Within r2SCAN, sodium hexatitanate (Na$_{2}$Ti$_{6}$O$_{13}$) (space group C2/m) is found to have a cell volume per atom of 12.2 Å3/atom. In experiments on it, the volume is 12.20 Å³/atom (diffraction).
Within r2SCAN+rVV10, Cs$_{2}$Tb$_{6}$N$_{2}$Te$_{7}$ (space group C2/m) is found to have a cell volume per atom of 32.6 Å3/atom.
Pd3Pt3Au2 (space group C2/m) was studied in r2SCAN, where its cell volume per atom equals 15.7 Å3/atom.
Within r2SCAN+U, bismuth chromite (BiCrO$_{3}$) (space group R3c) is found to have a cell volume per atom of 12.0 Å3/atom. Experimentally, BiCrO3 (C2/c) has a volume of 11.77 Å³/atom (80 K, diffraction).